Calculated properties

* SrGa₂AsH₂ (Cm): a fit to the RPA's screening (on r2SCAN's bands) screening wavenumber 1.16 Å⁻¹
* LaYSiI₂ (C2/m): r2SCAN+rVV10 cell volume per atom 32.6 Å³ per atom
* NH₄CuMoS₄ (I4̄): r2SCAN+rVV10 magnetization M 0.00 μ_B/atom
* Li₆CaBr₈ (Fm3̄m): r²SCAN total (electronic + ionic) dielectric constant 15.8
* Ti3ZnB4 (P-6m2): r²SCAN cell volume per atom 10.7 Å³ per atom
* LiTlBi₂ (P4/mmm): r2SCAN+rVV10 ρ 9.61 g/cm³, E_hull (compound itself excluded from the hull) 16 meV/atom, cohesive energy (E_coh) 2.47 eV atom⁻¹, density of states at the Fermi level 0.38 per eV per atom
* TcRhSi₂ (Fm3̄m): r²SCAN formation energy per atom -0.61 eV atom⁻¹
* ZnAsP (Pna2₁), carriers: holes, per-atom: 0.05: r²SCAN r2SCAN T_c for p-type doping of 0.05 holes per atom 2.8 K, superconducting T_c from an anisotropic r2SCAN calculation at a hole concentration of 0.05 per atom 2.9 K, electron-phonon coupling strength calculated with r2SCAN at a hole concentration of 0.05 per atom 0.54, ω_log (r2SCAN, 0.05 holes/atom) 17.4 meV
* ordered CsSn₀.₅Ge₀.₅Br₃ (Cm): r2SCAN+rVV10 magnetization M 0.00 μ_B/atom
* CaCd₂As₂ (P3̄m1): r2SCAN+rVV10 maximum eigenvalue of the hole effective-mass tensor 0.60 m_0, splitting between the top two valence bands at the VBM 0.00 eV, smallest vertical gap to the next band up among states near the conduction band edge 0.31 eV, minimum VB1–VB2 splitting over states near the VBM 0.00 eV, averaged effective mass of the heavier carrier type (electron or hole) 0.38 m_0
* NaMgAs (P4/nmm): r²SCAN cell volume per atom 22.7 Å³ per atom; vs lab value: volume = 23.18 Å³/atom (diffraction)
* LuPdAs (P6̄2m): r²SCAN LSPR quality factor −ε′/ε″ (λ = 633 nm) 0.00, reflectance (633 nm) 48 %, visible light transmittance of a film 10 nm thick 28 %